{"formula": "ε-FeSi", "sg": "P213", "case": "(001) surface, 8.8 Å film", "xc": "r2SCAN", "theoretical E_gap [eV]": 0.00, "experimental value": "bulk FeSi (cubic, P213): band gap = 0.06 eV (approximate, below 100 K; gap closes at higher temperature)"}
{"formula": "WMo5TaNb2", "sg": "Cm", "xc": "HSE06", "theoretical E_gap [eV]": 0.00}
{"formula": "SnCu2Zr", "sg": "P6_3/mmc", "xc": "PBEsol", "E_f [eV per atom]": -0.34}
{"formula": "IrZrY", "sg": "P31m", "case": "neutral N(i), relative to the pure elements, supercell of 27 atoms", "xc": "r2SCAN", "defect formation enthalpy ΔHf [eV]": -2.51}
{"formula": "ZnCdSSe", "sg": "P-4m2", "xc": "DD-RSH-CAM", "theoretical largest energy gap near the Fermi level [eV]": 2.399, "theoretical occupied-unoccupied gap [eV]": 2.399, "experimental value": "Cd0.5Zn0.5S0.5Se0.5 (wurtzite, P63mc): band gap = 2.43 eV (film, 300 K, optical transmission)"}
{"formula": "HfIrGa5", "sg": "P4/mmm", "xc": "PBEsol", "compression modulus [GPa]": 128}
{"formula": "Sn4Pb4Se2Te3S3", "sg": "Pm", "xc": "vdW-DF3-opt2", "remark": "doubtful: it includes the strain energy of another functional's geometry", "E_f [eV per atom]": -0.44}
{"formula": "Ir4Rh3", "sg": "I4/mmm", "xc": "MACE-MPA-0 (machine-learned potential)", "E_f [eV per atom]": -0.01}
{"formula": "Al6C3N2", "sg": "R-3m", "case": "F(C) (6-fold site), 1/12 substitution", "xc": "PBEsol", "ΔE_sub [eV]": -0.64}
{"formula": "AlGaAsSb (100)", "sg": "Pmm2", "case": "10.5 Å thick film", "xc": "HSE06", "theoretical E_gap [eV]": 0.96}
{"formula": "TiCl2 (titanium(II) chloride)", "sg": "R3m", "xc": "PET-MAD-S 1.6+D3(BJ) (machine-learned potential)", "volume per atom [Å3/atom]": 19.0}
{"formula": "Ni3FeMn8As4", "sg": "P-43m", "xc": "PET-OMat-S (machine-learned potential)", "compression modulus [GPa]": 149}
{"formula": "Ni3Cu3Pt4Ir4", "sg": "P1", "xc": "r2SCAN", "E_f [eV per atom]": 0.04}
{"formula": "InCuPd2", "sg": "P3m1", "case": "Li(Pd) (next to 3 In and 9 Pd), Li doping level: 5.56%", "xc": "HSE06", "DOS within ~0.4 eV of EF [states/eV per atom]": 0.323}
{"formula": "TaSi2C3 (11-20)", "sg": "P3m1", "case": "7.0 Å thick film", "xc": "PBEsol", "surface energy per unit area [J m⁻²]": 1.41}
{"formula": "Mg8N4H3F", "sg": "R-3m", "xc": "optB88-vdW", "remark": "doubtful: it includes the strain energy of another functional's geometry", "excess enthalpy over a mechanical mixture of Fd-3m Mg2NF and Fd-3m Mg2NH [meV per atom]": 3.341}
{"formula": "Fe2GeSi", "sg": "P4/mmm", "case": "(110) surface, 5.9 Å film", "xc": "PBEsol", "DOS within ~0.2 eV of EF [states/eV per atom]": 1.006, "near-EF spin polarization [%]": -39.21, "largest atomic spin magnetic moment [μB]": 0.925}
{"formula": "In4TeSe2S", "sg": "Pm", "case": "Pb substituting for In (site 4 of 8), 1 in 16", "xc": "optPBE-vdW", "ΔE_sub [eV]": 1.02}
{"formula": "Rb2ZnGe", "sg": "Cmcm", "xc": "r2SCAN", "lattice parameter a [angstrom]": 10.96, "unit-cell parameter b [angstrom]": 7.901, "unit-cell parameter c [angstrom]": 6.397, "ρ [g/cm^3]": 3.703, "average distance from each atom to its closest neighbor [angstrom]": 3.029, "smallest interatomic separation [angstrom]": 2.400}
{"formula": "Bi3Te2Se2 (110)", "sg": "C2/m", "case": "8.3 Å thick film", "xc": "PBEsol", "surface energy per unit area [J m⁻²]": 0.32}
{"formula": "Co7Ge", "sg": "Pmm2", "case": "neutral V(Co) (site 1 of 5), supercell of 32 atoms", "xc": "r2SCAN", "DOS within ~0.4 eV of EF [states/eV per atom]": 0.831, "near-EF spin polarization [%]": -64.65, "net spin magnetization integrated over the cell [μB]": 46.8, "largest atomic spin magnetic moment [μB]": 1.910}
{"formula": "Ga2Ni2ScLa", "sg": "P-3m1", "case": "neutral Ga(Sc), relative to the pure elements, supercell of 24 atoms", "xc": "PBEsol", "defect formation enthalpy ΔHf [eV]": 1.11}
{"formula": "AlNiCo", "sg": "I4_1md", "xc": "SCAN", "remark": "doubtful: it includes the strain energy of another functional's geometry", "E_f [eV per atom]": -0.41}
{"formula": "PtCo4Fe3", "sg": "I4/mmm", "case": "neutral V(Co), relative to the pure elements, supercell of 32 atoms", "xc": "r2SCAN", "defect formation enthalpy ΔHf [eV]": 1.63}
{"formula": "ZnBa4O (100)", "sg": "Cmcm", "case": "10.2 Å thick film", "xc": "r2SCAN", "electron work function [eV]": 2.22}
{"formula": "Ag4LaCaSi4", "sg": "P4/mmm", "xc": "HSE06", "DOS within ~0.4 eV of EF [states/eV per atom]": 0.225}
{"formula": "Sn2ZnAg6", "sg": "Immm", "case": "neutral Zn(Ag) (11-fold site), relative to the pure elements, supercell of 27 atoms", "xc": "HSE06", "remark": "doubtful: it includes the strain energy of another functional's geometry", "defect formation enthalpy ΔHf [eV]": -0.06}
{"formula": "TaTiB3 (001)", "sg": "Cmcm", "case": "7.7 Å thick film", "xc": "optB88-vdW", "remark": "doubtful: it includes the strain energy of another functional's geometry", "surface energy per unit area [J m⁻²]": 3.88}
{"formula": "4H-elemental silver (10-11)", "case": "4.2 Å thick film", "xc": "EAM (force field)", "surface energy per unit area [J m⁻²]": 0.69, "experimental value": "Ag (Fm-3m): mean surface energy = 1.14 J/m² (crystal-vapor)"}
{"formula": "AlIn3N3As", "sg": "Pm", "case": "neutral In(Al), relative to the pure elements, supercell of 32 atoms", "xc": "LDA", "remark": "doubtful: it includes the strain energy of another functional's geometry", "defect formation enthalpy ΔHf [eV]": 2.31}
{"formula": "Ti4C2AsP", "sg": "P-6m2", "case": "neutral V(Ti) (site 2 of 2), supercell of 32 atoms", "xc": "r2SCAN", "DOS within ~0.4 eV of EF [states/eV per atom]": 0.473}
{"formula": "Tl2MgSiTe4", "sg": "I-42m", "xc": "HSEsol", "electron effective mass m* [m₀]": 0.37}